First-principles data

compound, space group, system, functional, remark, result, lab value
Sn4C3Ge, P-43m, -, DFT-r2SCAN, without LO-TO splitting, highest optical phonon frequency at Γ 527 cm⁻¹, -
ZrTa2WC4, Cmmm, -, PW91, -, computed bandgap energy 0.00 eV, -
β-lithium gallium oxide, -, -1.5% axial strain in the [010] direction, GLLB-SC, -, electron effective mass 0.47 m_0, -
Al4NAsSb2, R3m, -, rev-vdW-DF2, -, volume 23.2 Å3/atom, -
wurtzite SiGe, P63mc, -, DFT-PBEsol, -, mh* (harmonic average over directions) 0.171 m_0, -
zinc silicon nitride, P-6m2, -, PBE+D3(BJ), -, volume 11.5 Å3/atom, -
K4PbCSe, R3m, -, PBE+D3, doubtful: it includes the strain energy of another functional's geometry, E_form -0.05 eV/atom, -
Bi2RuAlO6, Fm-3m, under an applied pressure of 8 GPa, DFT (LDA), -, density of states N(E) averaged over approximately EF ± 0.2 eV 0.436 states/eV per atom, -
SrHfSb2Te2, P4mm, -, DFT-PBE, -, cell length a 4.266 Å; cell length c 9.527 Å; density 7.325 g/cc; avg. NN distance rNN 3.081 Å, -
inverse perovskite Ca3PbO, -, -, r2SCAN+rVV10, -, volume 22.6 Å3/atom, volume = 22.77 Å³/atom (diffraction)
InGaSeTe, Ima2, "biaxial ε∥ = -0.75%, (001) plane", DFT-r2SCAN, -, energy difference ΔE with respect to the unstrained lattice 0.659 meV per atom; avg. in-plane stress (+ = tension) -0.443 GPa, -
KLi6BiO6, R-3m, +1% uniaxial strain along [1-100], DFT-PBE, -, volume 11.1 Å3/atom, "unstrained KLi6BiO6 (R-3m): volume = 10.65 Å³/atom (293 K, diffraction)"
In4AlGaAs2Sb4, Cm, -, PET-MAD-S 1.6 (machine-learned potential), -, volume 30.5 Å3/atom, -
TaW3S8, Pmm2, "biaxial ε∥ = -1%, (010) plane", r2SCAN+D3(BJ), -, volume 18.0 Å3/atom, -
NbWMo3, Fmm2, -1% biaxial strain in the (001) plane, DFT-PBEsol, -, computed bandgap energy 0.00 eV, -
hematite (iron sesquioxide), -, ferromagnetic (10-10) planes stacked antiferromagnetically, DFT-HSE06, -, computed bandgap energy 2.94 eV, "Fe2O3 (rhombohedral corundum, R-3c): band gap = 2.06 eV (powder, UV-vis diffuse reflectance)"